Calculations on Ag₂PtCeMg₄ in R3̄m with PET-OMat-S (machine-learned potential) yield a cell volume per atom of 22.5 Å3/atom.
With r²SCAN, we obtain for HfZn₂GeO₆ in R3 (at 4 GPa) a cell volume per atom of 10.3 Å3/atom.
Calculations on ZrSSe in P3m1 with rev-vdW-DF2 yield a cell volume per atom of 24.0 Å3/atom.
Calculations on VTaO₅ in Pm with MACE-MPA-0 (machine-learned potential) yield a cell volume per atom of 13.2 Å3/atom. Measurements on VTaO5 (Pnma) find a volume of 16.19 Å³/atom (diffraction).
Calculations on ordered Ga₀.₅Al₀.₅N in P3m1 (biaxial ε∥ = -0.75%, (0001) plane) with PBE yield a cell volume per atom of 11.1 Å3/atom.
With PBE, we obtain for Zr₅CN₄ in C2/m a cell volume per atom of 12.4 Å3/atom.
Calculations on K4Ga4SSe7 in P3m1 (at 2 GPa) with PBE+D3(BJ) yield a cell volume per atom of 27.0 Å3/atom.
With r²SCAN, we obtain for ordered Sn₀.₂₅Si₁.₂₅Ge₀.₅C in R3 a cell volume per atom of 14.3 Å3/atom.
Calculations on ordered Cd₀.₇₅Zn₀.₂₅Te₀.₅Se₀.₅ in Amm2 with Stillinger-Weber (force field) yield a cell volume per atom of 29.3 Å3/atom.
Calculations on GeS₂ (germanium disulfide) in Ibam with r2SCAN+D3(BJ) yield a cell volume per atom of 25.8 Å3/atom. Measurements on GeS2 (I-42d) find a volume of 22.88 Å³/atom (diffraction).
With PBEsol, we obtain for LaNi2PbSi in I4mm a cell volume per atom of 18.6 Å3/atom.
Calculations on YTaAg2Cu8 in R3m (-1% biaxial strain in the (0001) plane) with SevenNet-l3i5 (machine-learned potential) yield a cell volume per atom of 14.2 Å3/atom.
With PBE, we obtain for NiMnFe in I4mm (remark: not the ground state) a cell volume per atom of 11.1 Å3/atom.
Calculations on AlBN2 in R3m with PET-OMat-S (machine-learned potential) yield a cell volume per atom of 8.3 Å3/atom.
With PBEsol, we obtain for Fe₂LaCeGe₂ in P4mm a cell volume per atom of 19.1 Å3/atom.
With PET-MAD-S 1.6 (machine-learned potential), we obtain for Ca₄CI₄ in I4/mmm a cell volume per atom of 29.5 Å3/atom.